DFT results

[r2SCAN+rVV10] BiZr4Te3 (bismuth zirconium telluride) in Pmmn: cell volume per atom = 25.7 A^3/atom
[r²SCAN] Zr3Sn in Cmcm: cell volume per atom = 23.2 A^3/atom [lab value: Zr3Sn (Pm-3n): volume 22.31 Å³/atom (diffraction)]
[optB86b-vdW] CuZnSe2 (copper zinc selenide) in R3m: cell volume per atom = 21.6 A^3/atom
[r2SCAN+rVV10] OsPt3Sb3As3Te2 in P21: cell volume per atom = 20.8 A^3/atom
[r²SCAN] intermetallic Sc2ZrGa in Pnma: cell volume per atom = 22.4 A^3/atom
[r2SCAN+rVV10] Ba2Sr2MgCdMo2O12 in R-3: cell volume per atom = 13.3 A^3/atom
[r2SCAN+U] Sr16Co7PtMo8O48 in P-1: cell volume per atom = 12.5 A^3/atom
[r²SCAN] intermetallic Ti2CuGa5 in P4/mmm: cell volume per atom = 14.7 A^3/atom